Simulation summary

[HSE06] BaRhIrSn₂ (space group I4̄m2), Sr substituting for Ba (Sr_Ba), 1 in 5: density of states within about 0.4 eV of the Fermi level = 0.288 states/eV per atom
[B1WC] Mg₄TiSiO₈ (space group C2/m), neutral O self-interstitial (Oᵢ), 28-atom cell: computed widest gap near the Fermi level = 4.600 eV, computed gap between filled and empty levels = 4.600 eV
[vdW-DF2] Ge₇S₂SeTe₄ (space group Cm), Sb substituting for Te (Sb_Te) (site 4 of 4), 1 in 12 (remark: doubtful: it includes the strain energy of another functional's geometry): substitution energy = 1.6 eV
[PBEsol] Rb2TeSeS4 (space group P1): formation energy = -0.5 eV per atom
[PBEsol] silver gallium telluride (AgGaTe₂) (space group R3m): density of states within about 0.2 eV of the Fermi level = 0.252 states/eV per atom, mean Fermi velocity = 3.607 10⁵ m/s
[mBEEF] europium(II) hydride (EuH₂) (space group Pnma): computed band gap = 0.3 eV; vs lab value: band gap 1.85 eV (optical absorption)
[r2SCAN] SrUSe₂O₈ (space group P1̄), neutral vacant O site (Va_O) (site 3 of 8), 24-atom cell, from the pure elements: formation energy = 2.7 eV
[r2SCAN] Ta6NiGe2 (space group P-62m): formation energy = -0.3 eV per atom
[HSE06] Ta₃Mo₃CN₅ (space group P2): formation energy = -0.8 eV per atom
[HSE03] MoPt₃ (space group Pmmm): density of states within about 0.4 eV of the Fermi level = 0.592 states/eV per atom
[PBEsol+DMFT] ditantalum nitride (Ta₂N) (space group P3̄1m), Mo substituting for Ta (Mo_Ta), 1 in 18: largest lasting moment of a d shell in the paramagnet = 0.133 μB, largest instantaneous moment of a d shell = 1.743 μB
[PET-OMat-S (machine-learned potential)] Zr₄InN₂ (space group Cmcm), Cd substituting for In (Cd_In), 1 in 4: substitution energy = 0.3 eV
[PBEsol] RuIn₂ (space group P4/mmm), neutral In-on-Ru antisite defect (In_Ru), 24-atom cell, In-rich: formation energy = 1.8 eV
[PBEsol] Sr₂AsI (space group R3̄m): volume = 35 Å³ per atom
[TM] Ca₂Au₂Cu (space group Immm) (remark: doubtful: it includes the strain energy of another functional's geometry): formation energy = -0.4 eV per atom
[HSE06] CrB-type strontium monogermanide (0 0 1), 18.6 Å film: work function = 2.8 eV
[HISS] Hf3TiTe8 (space group R-3m), sheet, 3 layers: computed band gap = 0.0 eV
[PBEsol] Sn₂MnTe₄ (space group C2/m): volume = 29 Å³ per atom
[PBEsol] K2NiF4-type dicalcium silicate, Ti substituting for Ca (Ti_Ca), 1 in 10: net spin moment of the cell = 2 μB, largest spin moment on one atom = 1.335 μB
[HISS] Na₃Sr₃Sb₂Bi, (101̄0) slab, about 14 Å thick (on the ordered crystal's own axes), with Eu for the outermost Sr: ionization energy = 3.3 eV
[HSE06] Na₂AcBiSe₄ (space group P2/m), neutral vacant Na site (Va_Na) (site 2 of 2), 32-atom cell: computed widest gap near the Fermi level = 1.937 eV, computed gap between filled and empty levels = 0.000 eV
[HSE06] VRu₃Ge₂ (1 0 1) (space group P4/mmm), 11.3 Å film: computed band gap = 0.0 eV
[rVV10] Ag₂RuBr₆ (space group R3̄), 2D form, 2 layers: mean distance to the nearest neighbour = 2.606 Å, height between the outermost atoms = 8.675 Å, mean spacing of the layers = 5.732 Å
[PBEsol] Ir₂Cu₃Al₅ (space group C2/m), neutral Ir self-interstitial (Irᵢ), 30-atom cell: density of states within about 0.4 eV of the Fermi level = 0.324 states/eV per atom
[HSE06] MoCo3Al2 (space group P4/mmm), (101) surface, 10.5 Å film: work function = 4.0 eV
[PET-OMat-S+D3(BJ) (machine-learned potential)] SrCu₂Se₂ (space group P3̄m1): formation energy = -0.8 eV per atom
[r2SCAN] AgCd2GaS2Se2 (space group Cm), Bi substituting for Se (next to 3 Cd and 1 Ga), 1 in 8: substitution energy = 2.5 eV
[HISS] BaAlSiF (space group P4/nmm), neutral vacant Si site (Va_Si), 32-atom cell: computed gap between filled and empty levels = 0.000 eV
[BEEF-vdW] MgZrRh (space group Pnma), Ir substituting for Rh (Ir_Rh), 1 in 8 (remark: doubtful: it includes the strain energy of another functional's geometry): substitution energy = -0.3 eV
[HSE06] MgIn₈, (001) slab, about 10 Å thick, with Cd for the outermost In: computed band gap = 0.0 eV
[PBEsol] BiAlTe₃ (0 1 0) (space group P2₁/m), 12.4 Å film: ionization energy = 5.1 eV
[PBEsol] CoSn2 (space group I4/mcm), Nb substituting for Sn, 6.25% Nb: density of states within about 0.4 eV of the Fermi level = 0.581 states/eV per atom